Ge2Si (I4/mmm) by PBE → mean Fermi velocity 11.19 10⁵ m/s, energy relative to the Cmcm structure 379.6 meV/atom
cubic perovskite AlLaO3, uniaxial [111] strain of +1.6% by PW91 → volume 11.2 Å³ per atom; vs expt.: unstrained AlLaO3 (Pm-3m): volume = 11.11 Å³/atom (diffraction)
rutile (TiO2) by LDA+U → bulk modulus 244 GPa; vs expt.: bulk modulus = 211 GPa (rutile)
Ga2InP3 (P3m1), (0001)-plane biaxial strain: +0.5% by GLLB-SC → electron effective mass 0.12 electron masses